Computed values

Experiment gives Zn17Yb2 (R-3m) a volume of 16.38 Å³/atom (diffraction). Zn17Yb2 (space group R-3m, rhombohedral) was studied in r2SCAN meta-GGA, where its volume per atom equals 16 Å^3/atom.